## MnLi₂F₆ [P3̄m1, #164]
HSE03 results
largest single-site spin moment (m_max): 2.900 μB

## GaFeCs₂S₄ [C2, #5]
r²SCAN results
largest single-site spin moment (m_max): 3.626 μB

## ordered Na₀.₅Li₁.₅MnF₆ [P3̄, #147]
r²SCAN results
largest single-site spin moment (m_max): 2.820 μB

## FeNaCs₂F₆ [Fm3̄m, #225]
HSE results
largest single-site spin moment (m_max): 4.331 μB

## CoTiBi₂O₆ [Fm3̄m, #225]
HSE results
remark: doubtful: a missing or small moment may come from starting with too little spin, or none
largest single-site spin moment (m_max): 0.265 μB

## Ga₄FeMnO₈ [F4̄3m, #216], -1.2% uniaxial strain along [110]
GGA-PBEsol results
remark: not the ground state
largest single-site spin moment (m_max): 4.362 μB
strain energy Es: 0.959 meV atom⁻¹
uniaxial stress (+ tensile, − compressive): -2.296 GPa

## CdCoBr4, sheet, -2% biaxial strain in its plane
GGA-PBE results
largest single-site spin moment (m_max): 2.483 μB
avg. in-plane σ2D (tension > 0): -0.913 N/m
density of states within about 0.2 eV of the Fermi energy: 1.125 states/eV per atom
spin polarisation near the Fermi level: -98.98 %

## Ni₂SiO₄ spinel, spins alternating (001) planes
GGA-PBE results
largest single-site spin moment (m_max): 1.584 μB
E − E(FM start): 16.53 meV per Ni atom
experiment: Ni2SiO4 (Pnma): ordered moment 2.03 μB (for Ni, 2 K, neutron powder diffraction)

## cubic GaMo₄Se₈, +1.6% biaxial strain in the (001) plane
LDA results
remark: doubtful: the smearing may have much effect on the result
largest single-site spin moment (m_max): 0.000 μB

## Gd₃KF₁₀ [Fm3̄m, #225]
PBE+U results
largest single-site spin moment (m_max): 6.840 μB

## SnVSe₄, isolated sheet
HSE results
remark: doubtful
largest single-site spin moment (m_max): 1.380 μB

## CuClBr, isolated sheet
HSE results
largest single-site spin moment (m_max): 0.467 μB

## Nb₂SnNiO₈ [C2/m, #12]
LDA results
largest single-site spin moment (m_max): 1.492 μB

## VSSe, isolated sheet, -1% biaxial strain in its plane
HSE results
largest single-site spin moment (m_max): 1.214 μB

## CoPtKF₅ [Imma, #74]
r²SCAN results
largest single-site spin moment (m_max): 2.740 μB

## ReWS₂Se₂ [P6̄m2, #187], at 2 GPa
LDA results
largest single-site spin moment (m_max): 0.000 μB
spin polarisation near the Fermi level: -5.58 %

## MnFe₂Rb₅O₆ [I4̄2d, #122]
PBE+U results
largest single-site spin moment (m_max): 4.330 μB

## Mn₂CO₄ [Fddd, #70]
r²SCAN results
largest single-site spin moment (m_max): 4.510 μB

## cubic MnK₂F₆
GGA-PBEsol results
largest single-site spin moment (m_max): 2.692 μB

## Fe₄CdO₇ [C2/c, #15]
r²SCAN results
largest single-site spin moment (m_max): 3.960 μB

## Mn₄CaO₉ [P4/n, #85]
PBE+U results
largest single-site spin moment (m_max): 3.350 μB

## spinel Cr₂FeO₄
GGA-PBEsol results
largest single-site spin moment (m_max): 3.014 μB

## SnFeP₂O₈ [P2₁/m, #11]
PBE+U results
largest single-site spin moment (m_max): 3.760 μB

## FeCuK₄F₈ [P4/mmm, #123]
PBE+U results
largest single-site spin moment (m_max): 3.820 μB

## CrLiPBr [P3m1, #156], +4.5% biaxial strain in the (0001) plane
GGA-PBEsol results
largest single-site spin moment (m_max): 2.992 μB
strain energy Es: 25.41 meV atom⁻¹
mean in-plane stress (negative in compression): 5.008 GPa

## Al₄Mn₃O₆F₆ [I4̄3m, #217]
r²SCAN results
largest single-site spin moment (m_max): 4.520 μB

## GaCrS₂I₂ [Pmm2, #25]
rev-vdW-DF2 results
largest single-site spin moment (m_max): 2.830 μB

## FeNiTlF₆ [C2/c, #15]
r²SCAN results
largest single-site spin moment (m_max): 4.260 μB

## Ba2NdSbO6 [R-3], -1.2% uniaxial strain along [0001]
GGA-PBEsol results
largest single-site spin moment (m_max): 2.819 μB
strain energy Es: 1.072 meV atom⁻¹
uniaxial stress (+ tensile, − compressive): -1.728 GPa

## Mn₂IrNa₃O₆ [C2/m, #12]
r²SCAN results
largest single-site spin moment (m_max): 4.200 μB

## layered perovskite NiK₂F₄
GGA-PBE results
largest single-site spin moment (m_max): 1.593 μB
experiment: ordered moment 2 μB (NiK2F4 type, for Ni)

## Ni3Cd2Si3P6 [I-43m]
GGA-PBE results
largest single-site spin moment (m_max): 0.000 μB